First-principles data

Calculations on In replacing Cd in PbCdLi2 (Fm-3m) (1 out of 8) with PBEsol (remark: doubtful: it includes the strain energy of another functional's geometry) yield a substitution energy of -0.2 eV. Calculations on Ga4InAlSe3S3 (Cm) with PBE+D3(BJ) yield a calculated band gap of 1.1 eV. Calculations on a neutral Nb-on-Ge antisite in NbGe2 (P3_212) (supercell of 27 atoms, under niobium-rich conditions) with WC (remark: doubtful: it includes the strain energy of another functional's geometry) yield a formation energy of 0.9 eV. Calculations on a (100)-oriented surface of LiC (Immm) (10.9 Å thick) with optB88-vdW yield an electron affinity of 2.8 eV. With PBEsol, we obtain for a 2D slab of 1T-PtSe2 (1L nanosheet) an ionization potential of 5.6 eV. With LDA, we obtain for a (11-20)-oriented surface of WSiC2 (R3m) (9.3 Å thick) a density of states within about 0.2 eV of the Fermi level of 0.412 states/eV per atom. With PBEsol, we obtain for a (010)-oriented surface of ordered Mg0.25Cd0.75O (Amm2) (8.6 Å thick) an ionization potential of 5.4 eV. Calculations on a neutral Se vacancy (site 1 of 3) in LiTi3Se6 (P-3m1) (30-atom cell, from the pure elements) with PET-OMAD-S (machine-learned potential) (remark: doubtful: it includes the strain energy of another functional's geometry) yield a formation energy of 2.6 eV. Calculations on A15 Nb3Ge with PBE yield a highest zone-centre vibration of the computed cell of 194.7 cm⁻¹. Calculations on a neutral Pb-site vacancy in PbCsBr3 (I4/mcm) (30-atom supercell) with PBE (remark: doubtful) yield a calculated widest gap near the Fermi level of 2.353 eV. With HSE06@PBE, we obtain for the (10-10) surface of Ga3AlIn2N6 (P31m) (4.9 Å film) an electron affinity of 4.1 eV. With PBE+D3(BJ), we obtain for a 2D slab of WSSe (C2/m) (1L nanosheet) a mean distance to the nearest neighbour of 2.451 Å, a height between the outermost atoms of 3.410 Å, a lattice constant a of 3.223 Å and a lattice constant b of 5.573 Å. Calculations on a (010)-oriented surface of Nb2O5 (Pmmn) (12.9 Å thick) with PBEsol yield a calculated band gap of 1.2 eV. Measurements on bulk Nb2O5 (phase not stated) find a band gap of 3.4 eV (approximate). With MACE-MPA-0 (machine-learned potential), we obtain for α-quartz SiO2 (P3_221) a volume of 13 Å³ per atom. In experiments on SiO2 (P3221), the volume is 12.58 Å³/atom (298 K, diffraction). Calculations on a (10-10)-oriented surface of NiAs-type PdSb (3.5 Å thick) with PBE yield a work function of 5.0 eV. With r²SCAN, we obtain for AlGa2P3 (P-1) a calculated widest gap near the Fermi level of 1.003 eV and a calculated gap between filled and empty levels of 1.003 eV. Calculations on a (010)-oriented surface of ordered NbAs0.5P0.5 (Imm2) (5.1 Å thick) with PBE yield a density of states within about 0.2 eV of the Fermi level of 0.940 states/eV per atom. With r²SCAN, we obtain for Mn replacing vanadium in VCrO3 (R3c) (1 out of 8) a lattice constant a of 4.969 Å, a lattice constant c of 13.77 Å, a mean distance from the doped site to its 6 nearest neighbours of 2.077 Å and a change in volume per atom of 0.154 %. Calculations on Bi3Sb3Se4S2 (P3m1) with rev-vdW-DF2 yield a density of states within about 0.4 eV of the Fermi level of 0.176 states/eV per atom. Calculations on a (010)-oriented surface of Sn2ZnNa6 (C2/m) (8.2 Å thick) with PBE yield a work function of 3.1 eV. With LDA, we obtain for the (10-10) surface of PbCdSSe (P63mc) (10.7 Å film) an ionization potential of 5.6 eV. With PBE, we obtain for a neutral In vacancy in ScInN2 (R-3m) (under +2% of biaxial strain in the (0001) plane ({111} on the underlying cubic axes), 28-atom cell) (remark: doubtful: the moment doesn't fit the electron count, so bands are partly filled on this k-mesh) a calculated widest gap near the Fermi level of 1.911 eV and a calculated gap between filled and empty levels of 0.000 eV. Calculations on Zn10S6Te3Se (P1) with PBEsol yield a mean electron effective mass of 0.13 electron masses. With PBEsol, we obtain for MoW2 (I4/mmm) a density of states within about 0.4 eV of the Fermi level of 0.560 states/eV per atom.